{"compound": "orthorhombic PtIrSr2CN", "space_group": "F222, orthorhombic", "method": "HSE06", "electronic density of states near the Fermi level (within about 0.4 eV) [states/eV per atom]": 0.232, "maximum phonon frequency at Γ (simulation cell) [cm^-1]": 970.5}
{"compound": "orthorhombic ZnVNb4", "space_group": "Amm2, orthorhombic", "method": "LDA", "electronic density of states near the Fermi level (within about 0.4 eV) [states/eV per atom]": 1.093}
{"compound": "orthorhombic PbTi8Ge3", "space_group": "Imm2, orthorhombic", "system": "under 5 GPa pressure", "method": "r²SCAN+SOC", "electronic density of states near the Fermi level (within about 0.4 eV) [states/eV per atom]": 0.693}
{"compound": "orthorhombic AlNiPtCo2Si", "space_group": "I212121, orthorhombic", "system": "(100)-plane biaxial strain: -1.5%, cell clamped out of plane", "method": "SG4", "electronic density of states near the Fermi level (within about 0.4 eV) [states/eV per atom]": 0.950, "E(ε) − E(0) [meV/atom]": 7.944, "average in-plane stress (tensile positive) [GPa]": -6.516}
{"compound": "Pd10MgZn", "space_group": "C2/m", "method": "PBEsol", "electronic density of states near the Fermi level (within about 0.4 eV) [states/eV per atom]": 1.101, "Voigt–Reuss–Hill shear modulus [GPa]": 57.59, "Young's modulus E in the Hill approximation [GPa]": 156.1, "polycrystalline Poisson's ratio ν (Hill average)": 0.355, "isotropic aggregate VP [km s⁻¹]": 4.832, "aggregate shear-wave velocity VS [km s⁻¹]": 2.290}
{"compound": "tetragonal ordered WGe0.5Si1.5", "space_group": "P4/mmm, tetragonal", "method": "LDA", "electronic density of states near the Fermi level (within about 0.4 eV) [states/eV per atom]": 0.167}
{"compound": "monoclinic NiRh4", "space_group": "C2/m, monoclinic", "method": "AM05", "electronic density of states near the Fermi level (within about 0.4 eV) [states/eV per atom]": 1.483, "spin polarization near EF [%]": -6.84, "maximum site-projected spin moment [Bohr magnetons]": 0.462}
{"compound": "orthorhombic SnAg3Ba", "space_group": "Fmm2, orthorhombic", "method": "PBEsol", "electronic density of states near the Fermi level (within about 0.4 eV) [states/eV per atom]": 0.436}
{"compound": "tetragonal CuAgHf4", "space_group": "P4/mmm, tetragonal", "method": "LDA", "electronic density of states near the Fermi level (within about 0.4 eV) [states/eV per atom]": 0.612}
{"compound": "triclinic Zn2AlV2", "space_group": "P1, triclinic", "method": "optB88-vdW", "electronic density of states near the Fermi level (within about 0.4 eV) [states/eV per atom]": 0.756}
{"compound": "hexagonal Nb5TaN6", "space_group": "P-6m2, hexagonal", "method": "BLYP", "electronic density of states near the Fermi level (within about 0.4 eV) [states/eV per atom]": 0.219}
{"compound": "tetragonal Al2Co3Ti", "space_group": "P4/mmm, tetragonal", "method": "r²SCAN", "electronic density of states near the Fermi level (within about 0.4 eV) [states/eV per atom]": 0.401, "spin polarization near EF [%]": 57.38, "maximum site-projected spin moment [Bohr magnetons]": 0.781}
{"compound": "tetragonal NbGeSe", "space_group": "P4/nmm, tetragonal", "method": "r²SCAN", "remark": "doubtful: the cells may differ in a second way, such as a distortion that only some of them made, so their differences needn't come from the stated change", "electronic density of states near the Fermi level (within about 0.4 eV) [states/eV per atom]": 0.446}
{"compound": "monoclinic Al6WNbHf4", "space_group": "C2/m, monoclinic", "method": "HSE06", "electronic density of states near the Fermi level (within about 0.4 eV) [states/eV per atom]": 0.458, "Voigt–Reuss–Hill shear modulus [GPa]": 69.51, "Young's modulus E in the Hill approximation [GPa]": 177.4, "polycrystalline Poisson's ratio ν (Hill average)": 0.276, "isotropic aggregate VP [km s⁻¹]": 4.993, "aggregate shear-wave velocity VS [km s⁻¹]": 2.777}
{"compound": "Nb2PtAl3", "space_group": "P63/mmc", "system": "on the lattice of Nb2NiAl3", "method": "r²SCAN+rVV10", "electronic density of states near the Fermi level (within about 0.4 eV) [states/eV per atom]": 0.358}
{"compound": "hexagonal PbSc2", "space_group": "P63/mmc, hexagonal", "method": "LDA", "electronic density of states near the Fermi level (within about 0.4 eV) [states/eV per atom]": 1.352}
{"compound": "orthorhombic ZnPdMg2", "space_group": "Immm, orthorhombic", "method": "HSE06", "electronic density of states near the Fermi level (within about 0.4 eV) [states/eV per atom]": 0.256}
{"compound": "orthorhombic AuPd2Zr", "space_group": "Fmmm, orthorhombic", "method": "GAM", "electronic density of states near the Fermi level (within about 0.4 eV) [states/eV per atom]": 0.391}
{"compound": "half-Heusler PtMgSb", "space_group": "F-43m, cubic", "method": "r²SCAN", "electronic density of states near the Fermi level (within about 0.4 eV) [states/eV per atom]": 0.408, "maximum phonon frequency at Γ (simulation cell) [cm^-1]": 246.9}
{"compound": "tetragonal ReMnNb10", "space_group": "I4/mmm, tetragonal", "method": "r²SCAN+rVV10", "electronic density of states near the Fermi level (within about 0.4 eV) [states/eV per atom]": 0.912, "energy relative to the composition-weighted average of Nb5Mn and Nb5Re in their P4/mmm forms [meV/atom]": 4.310}
{"compound": "orthorhombic Cu3SrBaO5", "space_group": "Amm2, orthorhombic", "method": "HSE06", "electronic density of states near the Fermi level (within about 0.4 eV) [states/eV per atom]": 0.214, "energy relative to the composition-weighted average of Sr2Cu3O5 and Ba2Cu3O5 in their Cmmm forms [meV/atom]": 13.12}
{"compound": "9R-RuBaO3", "space_group": "R-3m, rhombohedral", "system": "-2.4% axial strain in the [11-20] direction", "method": "r²SCAN+SOC", "remark": "doubtful: the average over energy may be far from the value at the Fermi level itself, and can even change the other way", "electronic density of states near the Fermi level (within about 0.4 eV) [states/eV per atom]": 0.573}
{"compound": "trigonal Cu8NiCo3", "space_group": "P-3m1, trigonal", "method": "PBEsol", "electronic density of states near the Fermi level (within about 0.4 eV) [states/eV per atom]": 0.799, "spin polarization near EF [%]": -48.71, "maximum site-projected spin moment [Bohr magnetons]": 1.500}
{"compound": "orthorhombic PtFrO2", "space_group": "Cmcm, orthorhombic", "method": "PBEsol", "electronic density of states near the Fermi level (within about 0.4 eV) [states/eV per atom]": 0.548}
{"compound": "Nb6C2ON3", "space_group": "Cm", "system": "-1.2% biaxial strain in the (001) plane", "method": "HSE06", "electronic density of states near the Fermi level (within about 0.4 eV) [states/eV per atom]": 0.116, "E(ε) − E(0) [meV/atom]": 6.234, "average in-plane stress (tensile positive) [GPa]": -7.362}
{"compound": "hexagonal Al5Zr4B3", "space_group": "P-6m2, hexagonal", "method": "LDA", "electronic density of states near the Fermi level (within about 0.4 eV) [states/eV per atom]": 0.175}
{"compound": "monoclinic TiHf2Te3H6", "space_group": "Cm, monoclinic", "method": "LDA", "electronic density of states near the Fermi level (within about 0.4 eV) [states/eV per atom]": 0.216}
{"compound": "eta-Mn3N2", "space_group": "I4/mmm", "system": "+1.5% biaxial strain in the (001) plane", "method": "PBEsol", "electronic density of states near the Fermi level (within about 0.4 eV) [states/eV per atom]": 0.621, "maximum phonon frequency at Γ (simulation cell) [cm^-1]": 638.6, "maximum site-projected spin moment [Bohr magnetons]": 2.565, "E(ε) − E(0) [meV/atom]": 5.690, "observed": "unstrained Mn3N2 (I4/mmm): ordered moment 3.4 μB (for Mn, 11 K, neutron powder diffraction)"}
{"compound": "orthorhombic HgCdCs4Br2", "space_group": "Amm2, orthorhombic", "method": "optB88-vdW", "electronic density of states near the Fermi level (within about 0.4 eV) [states/eV per atom]": 0.467, "energy relative to the composition-weighted average of Cs2HgBr and Cs2CdBr in their Cmcm forms [meV/atom]": -0.879}
{"compound": "orthorhombic NiCo2Ti", "space_group": "Cmmm, orthorhombic", "method": "PBEsol", "electronic density of states near the Fermi level (within about 0.4 eV) [states/eV per atom]": 0.999, "spin polarization near EF [%]": -41.36, "maximum phonon frequency at Γ (simulation cell) [cm^-1]": 295.2, "maximum site-projected spin moment [Bohr magnetons]": 0.880}
{"compound": "monoclinic Rh6Os3Nb2Ta", "space_group": "C2/m, monoclinic", "method": "PBEsol", "electronic density of states near the Fermi level (within about 0.4 eV) [states/eV per atom]": 0.693, "Voigt–Reuss–Hill shear modulus [GPa]": 173.4, "Young's modulus E in the Hill approximation [GPa]": 438.2, "maximum phonon frequency at Γ (simulation cell) [cm^-1]": 239.3, "energy relative to the composition-weighted average of TaOsRh2 and NbOsRh2 in their P4/mmm forms [meV/atom]": -0.066, "polycrystalline Poisson's ratio ν (Hill average)": 0.264}
{"compound": "monoclinic CdZn2Rh6Ba3", "space_group": "C2/m, monoclinic", "method": "PBEsol", "remark": "doubtful: it relaxed to a cell whose proportions differ from the given one's by over 8%", "electronic density of states near the Fermi level (within about 0.4 eV) [states/eV per atom]": 0.751, "Voigt–Reuss–Hill shear modulus [GPa]": 29.92, "Young's modulus E in the Hill approximation [GPa]": 79.53, "maximum phonon frequency at Γ (simulation cell) [cm^-1]": 239.1, "energy relative to the composition-weighted average of BaRh2Zn and BaRh2Cd in their R-3m forms [meV/atom]": 7.989, "polycrystalline Poisson's ratio ν (Hill average)": 0.329}